DFT results

According to PET-OMAD-S (machine-learned potential), InPS3 (Immm) has a compression modulus of 19 GPa. At the rev-vdW-DF2 level, Ir2CoAl4 (R-3m) shows a DOS within ~0.2 eV of E_F of 0.545 states/eV per atom. According to DFT (LDA), Sn2TeSe2S4 (C2) has a maximum zone-centre phonon frequency ω_max of the modelled cell of 308.9 1/cm. At the DFT (r2SCAN) level, MnP-type platinum monogermanide (Pnma) (+1.5% biaxial strain in the (100) plane) (remark: without LO-TO splitting) shows a highest Γ-point phonon frequency of 246 1/cm. At the DFT (r2SCAN) level, HfRuIrAl (F-43m) (+2% uniaxial strain along [111]) shows a lowest zone-center optical phonon frequency (negative if imaginary) of 165.8 1/cm. According to vdW-DF-C09, Ca3SeC3 (Cmmm) (remark: without LO-TO splitting) has a highest Γ-point phonon frequency of 1675 1/cm. At the MN15 level, BeZn4SSe4 (R3m) shows a calculated lowest direct bandgap of 4.144 eV. According to r2SCANh, SrZnOTe (P63mc) has a calculated lowest direct bandgap of 3.034 eV. At the DD-r2SCANH level, ZrSn2S3Se3 (P3m1) (+1% biaxial strain in the (0001) plane) shows a calculated lowest direct bandgap of 1.937 eV. According to rVV10, Au2Ga2S3Se (P3m1) (at 3 GPa) has a cell volume per atom of 23.2 Å³ per atom. At the HISS+SOC level, K2AgNbO4 (I-4) (on the lattice of K2NaNbO4) shows a calculated lowest direct bandgap of 5.030 eV. At the DFT (PBEsol) level, LaY4Si2O12 (C2/m) shows a compression modulus of 167 GPa. According to TASK, InHgF3 (Pm-3m) has a m_e* of 0.67 m0. Experiment gives LiInS2 (Pna21) a highest zone-centre phonon of 400 cm⁻¹ (at room temperature, by infrared reflectivity, on a single crystal). At the DFT (PBEsol) level, chalcopyrite lithium thioindate (I-42d) (remark: without LO-TO splitting) shows a highest Γ-point phonon frequency of 379 1/cm. According to HSE12s, ScZnAlO4 (R3m) has a calculated lowest direct bandgap of 5.523 eV. According to hybrid DFT (HSE06), Sr3Zn3Bi2AsH3 (R3) has a ΔE_f of -0.65 eV per atom.